Computed values

When alumina (Al2O3) [R-3c] (corundum crystal structure, triaxial tension with σ_1 = σ_2 = σ_3) is calculated with DFT-PBEsol (remark: not checked against measurements; in r2SCAN an instability sets in before the peak), the σ_ideal in hydrostatic tension (true stress, first peak) is 39.7 GPa and the nominal mean linear strain at the stress peak is 12 %.
When polar orthorhombic HfO2 (space group Pca2₁) (-2% biaxially strained (011) film, homogeneous polarization reversal along the T-phase path) is calculated with DFT-r2SCAN (remark: not checked against measurements), the activation barrier for ferroelectric switching is 75.8 meV per formula unit and the spontaneous polarization P_s (half the switched charge along c) is 56.6 μC/cm2.
When indium phosphide (InP) [F-43m] (under equibiaxial tensile strain in the (110) plane, relaxed along the normal) is calculated with RPBE (remark: not checked against measurements), the theoretical strength σ_th under biaxial loading (first maximum of true stress vs. strain) is 9.00 GPa and the biaxial engineering strain ε_peak corresponding to the peak stress is 16 %.
When substitutional Si on the Mo sublattice paired with a single Mo vacancy in pentamolybdenum trisilicide (Mo5Si3) [I4/mcm] is calculated with DFT-r2SCAN (remark: this method missed its lab check on diffusion in compounds; a lower path may exist), the migration barrier in the basal plane is 4.15 eV, the Q⊥c (formation plus migration), stoichiometric crystal at 300 °C is 7.18 eV and the migration energy in the basal plane, referenced to the lowest-energy metastable state on the migration path is 3.87 eV.
When La interstitial in a-AlN (q = +1, cell-to-cell mean) is calculated with DFT-r2SCAN (remark: a learned potential made the glass), the net spin moment at the start of migration is 0 μ_B, the d_min(La–X), X = any atom, migration initial state is 2.34 Å and the deformation energy of the glass, initial site of the hop is 7.20 eV.
When rock-salt MgO with 1 Be for Mg in 16 formula units ((111) film clamped to the lattice of VN, space group Cm, pseudocubic axes a ≤ b ≤ c) is calculated with DFT (LDA) (remark: the same calculation in PBEsol on the r2SCAN+rVV10 structure missed its lab check), the high-frequency dielectric constant along a is 3.10, the ε_∞ (E ∥ b) is 3.10 and the c-axis electronic dielectric constant is 3.11.
We ran RPBE on YNi2Si2 [I4/mmm] and found that its lattice parameter a is 3.9989 Å and its unit-cell edge length c is 9.6246 Å. As measured, YNi2Si2 (I4/mmm) has a = 3.955, c = 9.568 Å (powder, X-ray diffraction).
When the point defect Zn_{Al} in ordered Ga0.125Al0.875N [Cm] (alloy with ordered site occupancy, 2a crystallographic site with 4 adjacent nitrogen atoms, 1.90 Å away on average) is calculated with DD-RSH-CAM (remark: a lower state may be missing; a further charge may be stable; this method missed its lab check), the highest stable charge state is 1 e and the lowest charge state that is stable is -1 e.
When gaseous IrOI2⁺ (singlet, cation of: diiodooxoiridium) is calculated with ωB97X-D3(BJ) (remark: a ground state's spin is unsure), the Hirshfeld charge on Ir is 0.44 e, the Hirshfeld charge on O is -0.03 e and the q_Hirshfeld per I atom is 0.29 e.
When gaseous BOF2 (name: difluorooxoboron) is calculated with ωB97M-V//ωB97X-D3(BJ), the O 2p contribution to the orbital occupied by the extra electron at the optimized anion geometry is 85 %, the F 2p contribution to the orbital occupied by the extra electron at the optimized anion geometry is 8 %, the B 2p contribution to the orbital occupied by the extra electron at the optimized anion geometry is 5 % and the root-mean-square radius of the excess electron's orbital at the optimized anion geometry is 1.1 Å.
When the reaction aniline → C6H6N* + H* (by C-H scission) on clean Cu(110) (slab cell with a surface area of 1.08 nm²) is calculated with RPBE//r2SCAN+rVV10 (remark: not checked against measurements), the adsorbed-product state energy with respect to the isolated reactants is 0.89 eV.
When F on O's site next to a vacancy of Ga in β-Ga2O3 [C2/m] (charge +1, spin 3/2, on the Ga site with 4 O at a mean 1.84 Å and the O site with 3 Ga at a mean 1.91 Å, about Cs symmetry, nucleus: Ga with 6 O at 1.91 to 2.12 Å, 4.51 Å from the atom with the most spin) is calculated with DFT-HSE06 (remark: the ground state is unsure), the ⁶⁹Ga quadrupole coupling constant is 12.5 MHz, the η_Q is 0.35, the local spin population from Voronoi analysis is -0.007 electrons, the spin-up minus spin-down s occupation in the atom's PAW sphere is -0.005 electrons, the spin-up minus spin-down p occupation in the atom's PAW sphere is -0.006 electrons and the d contribution to the site's PAW-sphere spin magnetisation is 0.002 electrons.
We ran RPBE on Ti on the Si site at the (112)[1-10] symmetric tilt grain boundary in C11b WSi2 (one impurity atom per 0.82 nm²) (remark: not checked against measurements) and found that its Rice-Wang strengthening energy per solute atom (positive = strengthening, negative = embrittling), solute in its most stable site on either fracture surface is 0.42 eV.
When an O atom (bonded to 4 In at 2.04 to 2.42 Å) in amorphous oxide of In and Zn in the atomic ratio 2:1 (defect-free quenched configuration #2) is calculated with r2SCAN with semicore states (remark: such values missed their lab check; a learned potential made the glass), the oxygen-17 quadrupolar coupling C_Q is -2.01 MHz.
We ran PBE0-D3(BJ)//ωB97X-D3(BJ) on the gas-phase abstraction Pt(CH3)2(cod) + CH3 → Pt(CH2)(CH3)(cod) + CH4 (cod: 1,5-cyclooctadiene) (remark: the same calculation in ωB97M-V missed its lab check on transition metals' reaction enthalpies) and found that its Δ_rH(298 K) is -35.9 kJ/mol.
We ran r2SCAN+rVV10 on the Wulff shape of tetragonal (P42/nmc) ZrO2 (indexed on the primitive cell, with water at a chemical potential of -1.5 eV from a free molecule's energy at 0 K, built from the faces (001), (100), (101), (110), (112)) (remark: not checked against measurements) and found that its area share of the (101) faces is 57 %, its area share of the (001) faces is 6 %, its area share of the (110) faces is 14 %, its area share of the (100) faces is 5 % and its area share of the (112) faces is 19 %.